Computed values

PBEsol run on Ga4Cr (Im-3m) finished: mean atomic volume = 17.4 Å3/atom
PBE run on SnAsF (F-43m), at 3 GPa finished: mean atomic volume = 19.4 Å3/atom
GFN1-xTB (tight binding) run on Ga4InN5 (R3m), +3% biaxial strain in the (0001) plane finished: mean atomic volume = 14.2 Å3/atom
rigid-ion Morse (force field) run on hexagonal Nd2O3, +1.5% biaxial strain in the (0001) plane finished: mean atomic volume = 15.8 Å3/atom [experiment: unstrained Nd2O3 (P321): volume 15.35 Å³/atom (diffraction)]